First-principles data

1. InSnSb (P3m1), -0.75% uniaxial strain along [0001]: DFT (LDA) density of states within about 0.2 eV of the Fermi level 0.405 states/eV per atom, energy relative to the unstrained cell 0.069 meV/atom, uniaxial stress, positive in tension -0.295 GPa
2. tetradymite (Bi₂Te₂S), under +2.4% shear between [112̄0] and [0001]: rVV10 energy relative to the unstrained cell 1.182 meV/atom, shear stress 0.473 GPa
3. triclinic Na₄Sn₂Se₃STe₂ (P1, #1): DFT (PBEsol) lowest optical phonon at the zone centre (negative if imaginary) 21.93 cm⁻¹, mean electronic relative permittivity 5.033, long-wavelength refractive index (mean over directions) 2.244
4. triclinic MgHgSn₂As₃P (P1, #1), +2.25% equibiaxial strain in (001): vdW-DF2 (remark: without LO-TO splitting) top optical phonon 295 cm-1
5. orthorhombic Zr₃MoSi₂ (Fmm2, #42): DFT (PBEsol) energy of formation -0.70 eV/atom
6. tetragonal PtNiSi (P4₂/mmc, #131): DFT (LDA) (remark: without LO-TO splitting) top optical phonon 441 cm-1
7. orthorhombic Ta₂TiN₃ (Amm2, #38): DFT (PBEsol) energy of formation -1.40 eV/atom
8. monoclinic Pt₂Cl₅F₃ (Cm, #8): hybrid DFT (HSE06) energy of formation -0.74 eV/atom
9. tetragonal CaAuZn₂Ge (I4mm, #107): HSE12s calculated band gap 0.00 eV
10. tetragonal CuFeSe₂ (P4̄m2, #115): rVV10 (remark: not the ground state) volume 20.6 Å³/atom; vs observed: CuFeSe2 (P-42c): volume 21.12 Å³/atom (diffraction)
11. AgNiP (F-43m), on the lattice of CuNiP: DFT (r2SCAN) calculated band gap 0.00 eV
12. monoclinic LaY₃GePTe₂ (Pm, #6): PET-OMat-S (machine-learned potential) shear modulus (Hill average) 37.28 GPa, Young's modulus (Hill average) 93.36 GPa, highest zone-centre vibration of the computed cell 258.6 cm⁻¹, energy of mixing from La4GePTe2 and Y4GePTe2 in the P2/m structure 4.585 meV/atom, Poisson's ratio (Hill average) 0.252, longitudinal speed of sound in a polycrystal 4.456 km/s
13. B6P (R-3m), at 5 GPa: DFT (PBEsol) mean electron mass 0.37 m_e
14. Ti3N (R-3c): mBEEF volume 13.6 Å³/atom
15. In2B3N5 (I-4m2), at 2 GPa: DD-PBE0 calculated smallest direct gap 1.653 eV
16. orthorhombic NiInSn (Ima2, #46): SG4 calculated band gap 0.00 eV